Computed values

| crystal | space group | system | experimental value | functional | remark | result |
|---|---|---|---|---|---|---|
| As8 Te3 | R-3m, No. 166 | ε_biax = -4.5% in the (0001) plane | - | r2SCAN+D3(BJ) | - | density of states N(E) averaged over approximately EF ± 0.4 eV 0.263 states/eV per atom; E(ε) − E(0) 34.30 meV atom⁻¹; mean in-plane stress σ∥ (positive = tensile) -4.678 GPa |
| Co1 Fe2 Ni4 Pt1 | P4/mmm, No. 123 | - | - | MACE-MPA-0 (machine-learned potential) | - | E_form -0.11 eV/atom |
| Ag1 Cu2 Pt1 | P2/c, No. 13 | ε_biax = +2% in the (001) plane | - | r2SCAN meta-GGA | - | distance from platinum to the furthest atom in its first coordination sphere 2.852 Å; (001) out-of-plane strain -1.660 % |
| C10H8N2S | P-1, No. 2 | at a pressure of 4.5 GPa | C10H8N2S (P-1) at ambient pressure: volume 10.49 Å³/atom (120 K, diffraction) | HSE06+D3(BJ) | - | mean atomic volume 8.3 Å^3/atom |
| Ag5 Sn2 | P4/mmm, No. 123 | - | - | r2SCAN meta-GGA | doubtful: it relaxed to a cell whose proportions differ from the given one's by over 8% | theoretical band-gap energy 0.00 eV |
| Rh3Zn | Imm2 | - | - | PBEsol+DMFT | - | max. long-lived d moment (PM state) 0.085 Bohr magnetons; largest instantaneous d-shell moment m_inst 1.254 Bohr magnetons; quasiparticle mass enhancement factor m*/mb 1.198 |
| Co2 Nb3 Si4 W1 | C2, No. 5 | - | - | DFT (PBEsol) | - | elastic Debye temperature θD 565.8 K |
| Co3 Ni2 Ru1 | Amm2, No. 38 | - | - | SevenNet-0 (machine-learned potential) | - | isotropic shear modulus μ (Hill approximation) 58.66 GPa; Young's modulus (Voigt–Reuss–Hill average) 158.9 GPa; Poisson's ratio (Voigt–Reuss–Hill average) 0.355; speed of sound (longitudinal, polycrystalline) 5.209 km/s; polycrystalline transverse sound velocity 2.471 km/s; elastic Debye temperature θD 367.9 K |
| Al5 Rh1 Zr1 | P4/mmm, No. 123 | ε_biax = -2.4% in the (100) plane | - | DFT (PBEsol) | - | density of states N(E) averaged over approximately EF ± 0.2 eV 0.327 states/eV per atom; E(ε) − E(0) 18.09 meV atom⁻¹; mean in-plane stress σ∥ (positive = tensile) -7.335 GPa |
| Au1 Pd1 | R-3m, No. 166 | ε_biax = +1.5% in the (11-20) plane | - | EAM (force field) | - | E(ε) − E(0) 4.329 meV atom⁻¹; mean in-plane stress σ∥ (positive = tensile) 2.931 GPa |
| Se3 Te3 Ti1 Zr2 | P3m1, No. 156 | - | - | DFT-LDA | - | density of states N(E) averaged over approximately EF ± 0.2 eV 0.377 states/eV per atom |
| Mo7Ni3 | C2/m | - | - | HSE06 hybrid DFT | doubtful: it includes the strain energy of another functional's geometry | E_form 0.23 eV/atom |
| potassium hexafluorobromate | R-3m, No. 166 | - | - | HSE06 hybrid DFT | - | E_form -1.44 eV/atom |
| Mg4 Pd2 Sr1 Y1 | Amm2, No. 38 | - | - | r2SCAN meta-GGA | - | E_form -0.47 eV/atom |
| Rh4CoNiAl6 | C2/m | - | - | MACE-MPA-0 (machine-learned potential) | - | mean atomic volume 13.0 Å^3/atom |
| Ge4 Ir1 Rh1 | P4/mmm, No. 123 | - | - | r2SCAN meta-GGA | - | mean atomic volume 17.1 Å^3/atom |
| C2 Ta1 Ti3 Zn2 | P3m1, No. 156 | - | - | DFT (PBEsol) | - | elastic constant C33 227.9 GPa; elastic constant C44 57.19 GPa; Poisson's ratio (Voigt–Reuss–Hill average) 0.269; speed of sound (longitudinal, polycrystalline) 5.855 km/s; polycrystalline transverse sound velocity 3.293 km/s; elastic Debye temperature θD 457.4 K |
| Cd2 Mg3 S3 Se2 | Imm2, No. 44 | ε_biax = +1.6% in the (010) plane | - | r2SCAN meta-GGA | doubtful | hole effective mass mh* harmonically averaged over directions 0.548 m_0 |
| L10 NiFe | - | +0.75% strain applied along the [110] axis | unstrained NiFe (P4/mmm): volume 11.49 Å³/atom (diffraction) | DFT (PBEsol) | - | mean atomic volume 10.8 Å^3/atom |
| ScHI2 | R3m | +1.5% shear strain between [1-100] and [0001] | - | optB88-vdW | doubtful | CBM effective mass 1.10 m_0 |
| Ge2 Li1 | R-3m, No. 166 | +1% strain applied along the [0001] axis | - | r2SCAN meta-GGA | - | unit-cell edge length a 3.921 Å; ρ 4.231 g/cm³; average nearest-neighbor distance ⟨dNN⟩ 2.567 Å; strain averaged over the two transverse directions -0.044 % |
| H2 Mn1 O2 | C2/m, No. 12 | - | - | rev-vdW-DF2 | - | theoretical band-gap energy 0.85 eV |
| hcp cobalt | P6_3/mmc, No. 194 | AFM ↑↑↓↓ | Co (P63/mmc): ordered moment 1.71 μB (powder, for Co) | r2SCAN meta-GGA | - | density of states N(E) averaged over approximately EF ± 0.4 eV 1.031 states/eV per atom; highest spin moment of any atom 1.818 Bohr magnetons; energy relative to the state initialized with parallel spins 174.8 meV per Co atom |
| Cl1 Ni1 O3 Sr2 | P4/nmm, No. 129 | - | - | r2SCAN meta-GGA | - | polycrystalline transverse sound velocity 2.985 km/s; elastic Debye temperature θD 396.1 K |
| Al2 Au2 In1 P5 | C222_1, No. 20 | lattice fixed to that of InGa2Al2P5 | - | vdW-DF-C09 | - | density of states N(E) averaged over approximately EF ± 0.4 eV 0.402 states/eV per atom |
| NiAg2Mn2O6 | R3 | at 2 GPa | - | evGW@r2SCAN | - | theoretical band-gap energy 3.37 eV |
| cubic zirconium trialuminide | - | - | ZrAl3 (I4/mmm): Young's modulus 200 GPa (295 K, Berkovich nanoindentation), Poisson's ratio 0.19 (single crystal) | SevenNet-l3i5 (machine-learned potential) | - | isotropic shear modulus μ (Hill approximation) 27.15 GPa; Young's modulus (Voigt–Reuss–Hill average) 74.81 GPa; elastic constant C11 137.7 GPa; elastic constant C12 84.08 GPa; elastic constant C44 27.37 GPa; Poisson's ratio (Voigt–Reuss–Hill average) 0.378 |
| Hf4WMn5 | P4/mmm | - | - | r2SCAN meta-GGA | doubtful; without LO-TO splitting | highest Γ-point phonon frequency 314 1/cm |
| Cr2 S6 Ti1 | C2/m, No. 12 | -1.5% strain applied along the [010] axis | - | rVV10 | - | distance from sulfur to the furthest atom in its first coordination sphere 2.445 Å; strain averaged over the two transverse directions 0.459 % |
| AgAu2Sb | Pmmm | - | - | r2SCAN meta-GGA | - | mean atomic volume 21.7 Å^3/atom |
| carbon diselenide | P4_2/mnm, No. 136 | at a pressure of 4.5 GPa | - | r2SCAN+D3(BJ) | doubtful | unit-cell edge length a 4.945 Å; c-axis length 5.551 Å |
| Au1 Cu1 In2 Pb4 | P3m1, No. 156 | - | - | BEEF-vdW | - | mean atomic volume 29.4 Å^3/atom |